How well do first-principles methods describe CuHg(SeO3)2 (P21/c)?

Volume: calculated: HSE06 15.51 Å³/atom; SCAN 14.7 Å³/atom; r²SCAN0 14.58 Å³/atom; r²SCAN 14.83 Å³/atom; r²SCAN+D3 14.44 Å³/atom; r²SCANh 14.73 Å³/atom; r²SCAN+rVV10 14.32 Å³/atom; PBE0 15.33 Å³/atom; MS2 14.94 Å³/atom; PBEsol 14.69 Å³/atom; HSE06+D3 14.32 Å³/atom; LDA 13.73 Å³/atom; BEEF-vdW 16.39 Å³/atom; PBE+D3 14.92 Å³/atom | experiment: 14.51 Å³/atom (293 K, diffraction)